formula & space group & case & functional & remark & result & lab value \\
\hline
TaNi3AlGa & Pmmm & - & DFT-PBEsol & - & E_form -0.45 eV/atom & - \\
MoPSb & Cmc21 & - & MACE-MPA-0 (machine-learned potential) & - & cell volume per atom 17.7 Å3/atom & - \\
C10H4Cl2N4S4 & P21/c & - & HSE06+D3 & doubtful & hole effective mass (harmonic mean over directions) 1.393 mₑ & - \\
ordered Mg0.25Hg0.75S & R3m & +2.4% biaxial strain in the (0001) plane, other dimensions held & DFT-PBEsol & - & energy difference ΔE with respect to the unstrained lattice 11.59 meV atom⁻¹; mean in-plane normal stress in the tension-positive convention 2.994 GPa & - \\
barium nickel trioxide & P63mc & +1% biaxial strain in the (10-10) plane & DFT-PBEsol & - & cell volume per atom 13.1 Å3/atom & unstrained BaNiO3 (P63mc): volume = 13.20 Å³/atom (diffraction) \\
C8H10P2 & P21/c & - & rVV10 & doubtful & electron effective mass m* 1.62 mₑ & - \\
Al3CoNi & P3m1 & - & DFT-HSE06 & - & bulk modulus B0 149 GPa & - \\
CoNi3Cu2 & P3m1 & +2.4% uniaxial strain along [11-20] & DFT-r2SCAN & - & mean density of states in a window of roughly ±0.2 eV centred on EF 0.871 states/eV per atom; spin polarisation near the Fermi level -65.00 %; maximum atom-resolved spin moment 1.927 Bohr magnetons & - \\
Ti2Fe & I4/mmm & - & PET-OMat-S (machine-learned potential) & - & cell volume per atom 14.1 Å3/atom & - \\
Fe10Ga5Si & Immm & - & PBEsol+SOC & - & mean density of states in a window of roughly ±0.4 eV centred on EF 0.964 states/eV per atom; maximum atom-resolved spin moment 2.485 Bohr magnetons; maximum absolute local orbital moment 0.064 Bohr magnetons & - \\
RuRh2CoAl4 & R-3m & - & optB88-vdW & - & mean density of states in a window of roughly ±0.2 eV centred on EF 0.193 states/eV per atom & - \\
Cu2SiSe3 & Cm & Cm order with 50% unlike pairs & DFT-PBEsol & doubtful: it relaxed to a cell whose proportions differ from the given one's by over 8% & R(589 nm) 34.09 %; n at 589 nm 3.336; 589 nm extinction coefficient 1.203; n at 193 nm 1.883; 193 nm extinction coefficient 2.095 & - \\
Zr2TiMoN4 & P2/m & +3% biaxial strain in the (100) plane & DFT-r2SCAN & - & mean density of states in a window of roughly ±0.2 eV centred on EF 0.326 states/eV per atom; energy difference ΔE with respect to the unstrained lattice 28.11 meV atom⁻¹; mean in-plane normal stress in the tension-positive convention 13.92 GPa & - \\
Al2STe2 & Imm2 & - & DFT-PBEsol & - & wavenumber of the lowest-lying optical phonon at the Brillouin zone centre (negative if imaginary) 70.62 cm-1 & - \\
MnPdPtO6 & P-31c & spins alternating (0001) planes & LDA+U & doubtful: it includes the strain energy of another functional's geometry & total energy relative to the ferromagnetically initialized calculation 1.36 meV per Mn atom & - \\
cubic perovskite TlNiF3 & Pm-3m & - & TM & not the ground state & net magnetic moment μ 0.40 μ_B/atom & TlNiF3 (6H, P63/mmc): saturation moment per atom = 0.084 μB (77 K) \\